First-principles data

| Formula | Symmetry | System | Functional | Remark | Result | experiment |
|---|---|---|---|---|---|---|
| Cu2InGaO4 | P-3m1 | +1.5% uniaxial strain along [0001] | MACE-MPA-0+D3(BJ) (machine-learned potential) | - | lowest q = 0 optical phonon frequency ν_opt (minus sign if imaginary) 45.03 cm⁻¹ | - |
| V2TaNbO8 | #21 | -3% biaxial strain in the (001) plane | PBE | - | total magnetic moment per atom 0.32 μB/atom | - |
| spinel MnTi2O4 | - | +1% uniaxial strain along [001] | PET-OMat-S (machine-learned potential) | - | average volume per atom 11.6 Å^3/atom | - |
| rutile TiO2 | P42/mnm | +2% uniaxial strain along [001] | GW (G0W0@LDA) | - | computed band-gap energy 3.12 eV | unstrained TiO2 (rutile, P42/mnm): band gap 3.0 eV (direct) |
| Ga2TeSe | #160 | - | PET-OMAD-S+D3(BJ) (machine-learned potential) | - | average volume per atom 25.3 Å^3/atom | - |
| PbSi4C3Ge2 | #119 | - | PBEsol | - | computed band-gap energy 0.00 eV | - |
| Co2Al13Cd | Amm2 | - | PBE | - | DOS within ~0.4 eV of EF 0.505 states/eV per atom | - |
| PbSi3 | #115 | - | PBEsol | - | DOS within ~0.2 eV of EF 0.069 states/eV per atom | - |
| Hf3Zr2N5 | #71 | - | PET-OMAD-S (machine-learned potential) | - | B0 258 GPa | - |
| Ta2NbN3 | P-6m2 | - | PW91 | - | DOS within ~0.4 eV of EF 0.271 states/eV per atom | - |
| SnO2 | Fd-3m | - | HSEsol | - | computed band-gap energy 3.40 eV | SnO2 (rutile, P42/mnm): band gap 3.7 eV |
| half-Heusler TiCoAs | - | - | PBEsol | without LO-TO splitting | highest Γ-point phonon frequency 294 cm⁻¹ | - |
| GeSiN2O | Cc | +1% biaxial strain in the (001) plane | MACE-MPA-0 (machine-learned potential) | - | average volume per atom 13.5 Å^3/atom | - |
| CuGaBTe4 | #82 | -3% uniaxial strain along [001] | AM05 | - | DOS within ~0.2 eV of EF 0.409 states/eV per atom; ΔE vs. the undeformed cell 3.255 meV per atom; σ_uniaxial (tensile > 0) -1.135 GPa | - |
| CsBa2PCl2 | #187 | - | PBE0 | - | computed band-gap energy 2.58 eV | - |
| MgCuSnGeO6 | R3 | - | SevenNet-l3i5 (machine-learned potential) | - | single-crystal elastic constant C11 253.0 GPa; single-crystal elastic constant C12 145.2 GPa; single-crystal elastic constant C13 82.04 GPa; single-crystal elastic constant C33 214.2 GPa; single-crystal elastic constant C44 -3.84 GPa | - |
| FeCoMn | #156 | - | PBEsol | doubtful | average volume per atom 10.1 Å^3/atom | - |
| MoWN2 | #25 | - | PET-OMat-S (machine-learned potential) | - | formation energy from the elements -0.31 eV/atom | - |
| FeSi-type ruthenium monosilicide | #198 | - | WC | - | computed Eg^dir 0.318 eV | band gap 0.31 eV (activated resistivity) |
| LiAgIn2 | #216 | - | LDA | - | computed band-gap energy 0.00 eV | - |
| HfTiNb2N4 | #25 | - | SCAN | - | DOS within ~0.2 eV of EF 0.435 states/eV per atom | - |
| K2TaNbO6 | #99 | +1.6% biaxial strain in the (001) plane, other dimensions held | PET-MAD-S 1.6+D3(BJ) (machine-learned potential) | - | ΔE vs. the undeformed cell 8.469 meV per atom; mean in-plane normal stress in the tension-positive convention 6.417 GPa | - |
| GeBi2Te4 | - | isolated sheet | PBEsol | - | electron affinity 4.23 eV | - |
| hafnium zirconate | #11 | +2.4% biaxial strain in the (010) plane | PBE | - | ΔE vs. the undeformed cell 8.901 meV per atom; mean in-plane normal stress in the tension-positive convention 4.973 GPa | - |
| MgInAlO4 | #160 | - | RPBE | - | conduction-band effective mass 0.32 m_0 | - |
| LaScO3 | P3m1 | at 8 GPa | rSCAN | doubtful | hole effective mass mh* harmonically averaged over directions 2.064 m_0 | - |
| Nb2MoVO8 | Pm | - | PBEsol | - | average volume per atom 11.0 Å^3/atom | - |
| silver(I) bromide | #225 | on the lattice of AgCl | r²SCAN | without LO-TO splitting | highest Γ-point phonon frequency 126 cm⁻¹ | unstrained AgBr (Fm-3m): highest zone-centre phonon 79 cm⁻¹ (290 K, far-infrared reflection) |
| silver(I) nitrate | #160 | on the lattice of KNO3 | LAK | doubtful: it relaxed to a cell whose proportions differ from the given one's by over 8% | conduction-band effective mass 0.71 m_0 | - |
| GaAl7N8 | Pm | - | PET-OMat-S (machine-learned potential) | - | average volume per atom 10.8 Å^3/atom | - |
| ilmenite cadmium titanium oxide | - | - | PBE | - | unit cell dimension a 5.303 angstrom; lattice parameter c 15.10 angstrom; density 5.643 g/cc; average nearest-neighbor distance 1.966 angstrom | a = 5.248, c = 14.906 Å (ilmenite, low-temperature form), density 5.8 g/cm³ (ilmenite) |
| BaSnTi2O7 | #74 | - | B3LYP | - | computed Eg^dir 2.983 eV | - |